Formula; Space group; Case; Theory; Remark; Result; experimental value
FeSe; P4/nmm; Sb atom occupying a Se lattice site (Sb_Se), dopant: Sb, 6.25%; rev-vdW-DF2; doubtful; "lattice constant a 3.635 Å; unit cell dimension c 5.563 Å; average distance from the dopant site to its 4 nearest neighbors 2.508 Å; relative change in volume per atom 1.230 %"; -
cubic LaTiO₃; -; -; r²SCAN; -; "lattice constant a 3.936 Å; ρ 6.393 g/cm3; mean nearest-neighbour distance 2.131 Å; average distance d_avg from Ti to the 6 nearest atoms 1.968 Å"; a = 3.92 Å (diffraction)
GaP; R-3m; (0001) surface, 12.9 Å film; LDA; doubtful: it includes the strain energy of another functional's geometry; surface energy 1.62 J/m^2; GaP (F-43m): surface energy 0.94 J/m² ((110) face, fracture energy, fracture experiments)
ordered Sn₀.₄Si₀.₆C; P3m1; N atom occupying a C lattice site (N_C) (site 5 of 5), 1 out of 15; AM05; doubtful: it includes the strain energy of another functional's geometry; ΔE_sub -0.25 eV; -
InGaO₃; R3c; -; GGA-PBE; -; mean atomic volume 11.5 Å3/atom; InGaO3 (P63/mmc): volume 11.42 Å³/atom (diffraction)
LaPd₂Ge₂(100); I4/mmm; t_film = 6.5 Å; GGA-PBEsol; -; E_vac − EF 3.97 eV; -
GaAs(110); -; t_film = 6.1 Å; SCAN; -; electron affinity 4.71 eV; electron affinity 4.07 eV (single crystal, (110) face, photoelectric threshold minus gap)
ordered In₁.₅Al₀.₅O₃; R3; -; MACE-MPA-0 (machine-learned potential); -; "C44 71.91 GPa; Poisson's ratio from the Hill-averaged bulk and shear moduli 0.301; speed of sound (longitudinal, polycrystalline) 6.383 km s⁻¹; speed of sound (shear waves, polycrystal) 3.403 km s⁻¹; elastic Debye temperature θD 495.8 K"; -
ZnSnO₃(001); C2/m; t_film = 6.0 Å; GGA-PBE; -; valence band maximum below the vacuum level 7.53 eV; -
Li₃As(112̄0); P6/mmm; t_film = 9.0 Å; r2SCAN+D3(BJ); doubtful: it includes the strain energy of another functional's geometry; surface energy 0.64 J/m^2; -
LiGaAsI(112̄0); R3m; t_film = 8.3 Å; GGA-PBE; -; valence band maximum below the vacuum level 5.09 eV; -
TiAl; -; (110) film, about 8 Å thick ({100} on the underlying cubic axes), with Pt for the outermost Al; GGA-PBE; -; net spin moment 0.25 μB per atom; -